[PBE+D3(BJ)] NbSnS3Se (P3m1), chlorine substituting for sulfur (Cl_S) (site 1 of 3), 8.33% Cl doping: a-axis lattice constant = 3.586 Å, c-axis length = 11.66 Å, mean distance between the dopant and its 3 nearest neighbours = 2.726 Å, change in cell volume per atom = 2.500 %
[PBE] hollandite-type KIr4O8 (I4/m), fluorine substituting for oxygen (F_O) (site 2 of 2), 6.25% F doping: electronic density of states near the Fermi level (within about 0.4 eV) = 0.484 states/eV per atom
[PBEsol] ZrGa3 (I4/mmm), (100) surface, 7.7 Å film: electron work function = 4.24 eV
[PBEsol] silver copper sulfide (Cmcm): formation energy from the elements = -0.11 eV per atom
[PBE+D3(BJ)] Ba2CuO3 (Immm), (010)-oriented surface, 8.2 Å thin film: calculated VBM–CBM gap = 0.65 eV
[PBE] LuY (R-3m), (10-10)-oriented surface, 7.0 Å thin film: electron work function = 3.09 eV
[r2SCAN+D3(BJ)] TaSnS3Se (Pm), Ga substituting for Sn, 1 in 4: energy of substitution = -0.33 eV
[PET-OMat-S (machine-learned potential)] Mo2Ga5 (P4/mbm), (100)-oriented surface, 4.6 Å thin film: surface energy = 1.34 J m-2
[LDA] 1T-HfS2 (P-3m1): calculated VBM–CBM gap = 0.66 eV; vs experiment: band gap = 1.7 eV
[PBE] InGaS3 (R3c), (11-20)-oriented surface, 6.4 Å thin film: ionization potential = 6.05 eV
[RPBE+D3] ordered GaSe0.5S0.5 (P3m1), nanosheet, 4L: ionization potential = 5.26 eV
[PBEsol] gallium arsenide (R-3m), (0001)-oriented surface, 13.3 Å thin film: surface energy = 1.21 J m-2; vs experiment: GaAs (zinc-blende, F-43m): surface energy = 0.86 J/m² ((110) face)
[BLYP] rock-salt TiC (Fm-3m): electronic density of states near the Fermi level (within about 0.2 eV) = 0.151 states/eV per atom, Fermi-surface average of vF = 5.586 10⁵ m/s
[vdW-DF-cx] Na2HgO2 (I4/mmm), (110)-oriented surface, 4.9 Å thin film (remark: doubtful: it includes the strain energy of another functional's geometry): surface energy = 0.48 J m-2
[LAK] NaLi5 (P-3m1): calculated VBM–CBM gap = 0.00 eV
[PBE] BaSr2HfTi2O9 (P-3m1): formation energy from the elements = -3.22 eV per atom
[r2SCAN] ordered Hf0.5Ti0.5MoSi2 (C2/m): electronic density of states near the Fermi level (within about 0.4 eV) = 0.325 states/eV per atom
[r2SCAN] RuRh2CoAl4 (P4mm), (110) surface, 8.3 Å film: electronic density of states near the Fermi level (within about 0.2 eV) = 0.523 states/eV per atom
[PET-OMat-S (machine-learned potential)] D019 Ti3Ga (P63/mmc), neutral gallium vacancy (V_Ga), 24-site supercell, μ_Ti at the Ti-rich limit: formation energy = 2.14 eV
[PBE] PtNiGeSi (Pmn21), (100)-oriented surface, 7.1 Å thin film: surface energy = 1.34 J m-2
[PBE+D3(BJ)] beta-vanadium pentoxide, nanosheet, 1L: electron affinity (EA) = 7.16 eV; vs experiment: V2O5 (Pmmn): electron affinity = 6.46 eV
[MACE-MPA-0 (machine-learned potential)] Mg3Cd3SeS5 (P31m): atomic volume = 25.4 Å^3/atom
[PBE] alpha-alumina, (0001)-oriented surface, 4.4 Å thin film: average nearest-neighbor distance ⟨dNN⟩ = 1.751 Å, z_max − z_min of the slab's atomic positions = 2.785 Å, shortest interatomic contact = 1.713 Å
[PBE] ordered PdTe0.5S1.5 (P21), (001)-oriented surface, 6.2 Å thin film (remark: doubtful: the cells may differ in a second way, such as a distortion that only some of them made, so their differences needn't come from the stated change): surface energy = -0.06 J m-2
[PBEsol] CuPt-ordered Ga0.5Al0.5As (R3m): calculated VBM–CBM gap = 0.82 eV
[PBEsol] MoPb2 (P6422): a-axis lattice constant = 5.437 Å, c-axis length = 7.571 Å, mass density = 13.12 g cm⁻³, average nearest-neighbor distance ⟨dNN⟩ = 2.960 Å, shortest interatomic contact = 2.960 Å
[LDA] PbSnTe2, (110) slab, around 10 Å thick, {100} surface in the parent cubic setting, substitutional Zn on the outermost Sn sites: electron work function = 5.08 eV
[optB88-vdW] Bi2O2Se (I4/mmm), (101) surface, 7.4 Å film (remark: doubtful: it includes the strain energy of another functional's geometry): surface energy = 0.66 J m-2
[PBE] germanium (P43212): a-axis lattice constant = 6.016 Å, c-axis length = 7.162 Å, mass density = 5.583 g cm⁻³, average nearest-neighbor distance ⟨dNN⟩ = 2.521 Å, minimum interatomic distance excluding H atoms = 2.521 Å; vs experiment: a = 5.93, c = 6.98 Å (γ, tP12, metastable, decompressed from β-Ge), density = 5880 kg/m³ (γ, tP12, metastable, decompressed from high pressure)
[PBEsol] AgZr2 (I4/mmm): electronic density of states near the Fermi level (within about 0.2 eV) = 0.623 states/eV per atom, Fermi-surface average of vF = 4.172 10⁵ m/s
[optB86b-vdW] molybdenum, (110)-oriented surface, 15.7 Å thin film: electron work function = 4.75 eV; vs experiment: work function = 4.95 eV ((110) face)
[PBE] Li4PCl (R-3m), (11-20)-oriented surface, 4.2 Å thin film: electron affinity (EA) = 2.20 eV